| crystal | symmetry | case | theory | remark | result | expt. |
|---|---|---|---|---|---|---|
| Li6AsPO8 | Pm | - | DFT (PBEsol) | - | calculated band gap 4.47 eV | - |
| Ag₂CO₃ | P2₁/m | - | DFT (PBE) | - | calculated smallest direct gap 1.259 eV | - |
| Si₄C₃Ge | Pmm2 | substitutional gallium impurity at the silicon site (next to 2 C), site fraction 1/16 | r2SCAN meta-GGA | - | lattice constant a 3.125 Å; lattice constant b 6.751 Å; lattice constant c 4.697 Å; change in volume per atom 0.314 % | - |
| CuInSeS | Cc | - | r2SCAN meta-GGA | doubtful: the gap is so narrow that the bands may be inverted | electron effective mass 0.06 m_e | - |
| MgAl₂ | P3̄m1 | - | DFT-LDA | - | density of states within about 0.2 eV of the Fermi level 0.362 states/eV per atom; mean Fermi velocity 11.59 10⁵ m/s | - |
| C15 HfNi₂ | Fd3̄m | substitutional platinum impurity at the nickel site, site fraction 1/16 | vdW-DF-cx | doubtful: it includes the strain energy of another functional's geometry | substitution energy -0.74 eV | - |
| BiInI₂Br₄ | P1 | free-standing 2D crystal, thickness of 2 layers | r2SCAN meta-GGA | - | electron affinity 4.56 eV | - |
| ZrTi3N4 | P4/mmm | - | DFT (PBEsol) | - | density of states within about 0.2 eV of the Fermi level 0.406 states/eV per atom | - |
| SiGe | P63mc | (10-10) surface, 10.2 Å film, hydrogen-capped | DFT (PBE) | - | electron affinity 3.66 eV | - |
| RhPtCu₆ | P6̄m2 | neutral rhodium antisite on the copper site (site 1 of 2), 24-atom host supercell, chemical potentials taken from the elemental phases | DFT (PBEsol) | - | formation energy 0.46 eV | - |
| SrCaTi2O6 | I-42m | (100) surface, 5.4 Å film | DFT (PBEsol) | - | ionization potential 5.68 eV | - |
| Pt₂STe (010) surface | P2₁/m | 3.8 Å thin film | PET-OMAD-S (machine-learned potential) | - | surface energy 0.73 J/m2 | - |
| Ga₂AlP₃ | P3m1 | substitutional tin impurity at the gallium site (site 1 of 2), site fraction 1/8 | SevenNet-0 (machine-learned potential) | - | substitution energy 0.80 eV | - |
| CdSnPBi | R3m | substitutional indium impurity at the tin site, site fraction 1/7 | r2SCAN meta-GGA | - | density of states within about 0.4 eV of the Fermi level 0.141 states/eV per atom | - |
| rock salt HfC | Fm3̄m | neutral interstitial nitrogen, 32-atom host supercell | DFT (PBE) | - | density of states within about 0.4 eV of the Fermi level 0.190 states/eV per atom | - |
| TiO₂ | P6₂22 | substitutional nitrogen impurity at the oxygen site, doped with 16.7% nitrogen | HSE06 hybrid DFT | - | calculated widest gap near the Fermi level 1.747 eV; calculated gap between filled and empty levels 1.527 eV; net spin moment of the cell 1 μB; largest spin moment on one atom 0.572 μB | undoped TiO2 (anatase, I41/amd): band gap 3.2 eV |
| KInS₂ (110) surface | I4̄2d | 5.1 Å thin film | HSE06@PBE | - | ionization potential 5.87 eV | - |
| GeCr2SiTe6 | R3 | - | rev-vdW-DF2 | - | lattice constant a 6.850 Å; lattice constant c 20.35 Å | - |
| CoNi₃Si₂ (010) surface | P2₁/m | 7.3 Å thin film | DFT-LDA | doubtful: it includes the strain energy of another functional's geometry | surface energy 2.68 J/m2 | - |
| GeSiN₂O (001) surface | P2₁ | 4.8 Å thin film | revPBE | - | electron affinity 3.58 eV | - |
| willemite-II Si₃N₄ | - | neutral missing nitrogen atom, 28-atom host supercell | r2SCAN+D4 | - | net spin moment of the cell 1 μB; largest spin moment on one atom 0.103 μB | - |
| IrSbS (010) surface | Pmn2₁ | 9.8 Å thin film | DFT-LDA | - | calculated band gap 0.00 eV | - |
| AgAl (101̄1) surface | R3̄m | 7.7 Å thin film | DFT (PBE) | doubtful | density of states within about 0.2 eV of the Fermi level 0.360 states/eV per atom | - |
| TiVGe₂Si₂ | F222 | - | PET-MAD-S 1.6 (machine-learned potential) | - | volume 14.1 Å³/atom | - |
| CaBe2Ge2 | P4/nmm | neutral Ge vacancy (4-fold site), 30-atom cell | DFT-LDA | - | density of states within about 0.4 eV of the Fermi level 0.158 states/eV per atom | - |
| rokühnite (H₄FeO₂Cl₂) | - | (110) face, 5.8 Å thin film | r2SCAN meta-GGA | - | electron affinity 3.41 eV | - |
| NbMn | - | (010)-oriented slab, around 11 Å thick, {110} surface in the parent cubic setting, substitutional Cr on the outermost Mn sites | DFT (PBEsol) | - | work function 4.65 eV | - |
| h-TiAl₂ | - | - | DFT (PBEsol) | - | volume 15.6 Å³/atom | volume 16.09 Å³/atom (diffraction) |
| WC-type TaC (112̄0) surface | - | 7.6 Å thin film | DFT (PBEsol) | - | surface energy 2.84 J/m2 | TaC (phase not stated): mean surface energy 1.29 J/m² (1373 K) |
| SnSiO4 | C2221 | (110) surface, 15.3 Å film | PBE0@PBE | - | electron affinity 4.96 eV | - |
| rhodochrosite (MnCO₃) | R3̄c | neutral oxygen interstitial, 40-atom host supercell | r2SCAN meta-GGA | - | largest shift of a host atom 0.737 Å | - |
| Ca2Pt3O8 | R-3m | - | DFT (PBE) | - | electron effective mass 1.59 m_e | - |